Computed values

Task: estimate the PBE+D3(BJ) result for GaS2Se2V in Pm.
Answer: length of lattice vector a 5.686 Å, unit-cell edge length b 3.304 Å, c-axis lattice parameter 6.225 Å, calculated density 4.868 g/cc, mean distance to the closest neighbouring atom 2.392 Å and β angle of the conventional unit cell 90.84 degrees

Q: What does PBE give for CsNa2 in P6_3/mmc?
A: The DOS near E_F (about ±0.4 eV) is 0.593 states/eV per atom.

Q: What does PBE+D3(BJ) give for Bi2SbTe3 in P3m1?
A: The length of lattice vector a is 4.381 Å, the c-axis lattice parameter is 23.69 Å, the calculated density is 7.780 g/cc, the mean distance to the closest neighbouring atom is 3.075 Å, the shortest center-to-vertex distance in the Te coordination polyhedron is 3.016 Å and the distance from tellurium to the furthest atom in its first coordination sphere is 3.419 Å.

Q: What does r²SCAN give for Fe2PdRu in P4/mmm (at 2 GPa) (remark: doubtful)?
A: The volume per atom is 14 Å³ per atom.

Q: What does r²SCAN give for InAlPSb in R3m (+2% uniaxial strain along [11-20])?
A: The strain energy per atom is 2.739 meV/atom and the σ (uniaxial, tension positive) is 1.713 GPa.

Task: estimate the GFN1-xTB (tight binding) result for W7Re in C2/m (remark: without LO-TO splitting).
Answer: maximum zone-center phonon frequency (no LO-TO splitting) 228 1/cm

Q: What does r²SCAN give for CdHgS2 in P-4m2?
A: The frequency of the lowest Γ-point optical mode (negative values denote imaginary frequencies) is 30.66 1/cm.

Task: estimate the rev-vdW-DF2 result for NbReSe8Ta2 in P3m1.
Answer: volume per atom 22 Å³ per atom

Task: estimate the LDA result for BiFTe in P6_3mc.
Answer: ΔH_f -1.2 eV atom⁻¹

Task: estimate the LAK result for Pd3Al in Pm-3m.
Answer: DOS near E_F (about ±0.2 eV) 0.704 states/eV per atom and average v_F 3.811 10⁵ m/s

Task: estimate the GFN1-xTB (tight binding) result for C4NbTi3 in P-43m (-1% uniaxial strain along [110]).
Answer: volume per atom 12 Å³ per atom

Task: estimate the PBEsol result for cubic tungstia.
Answer: length of lattice vector a 3.794 Å, calculated density 7.049 g/cc and mean distance to the closest neighbouring atom 1.897 Å
Experiment gives it a = 3.772 Å (powder). Experiment gives WO3 (P21/c) a density of 7.16 g/cm³.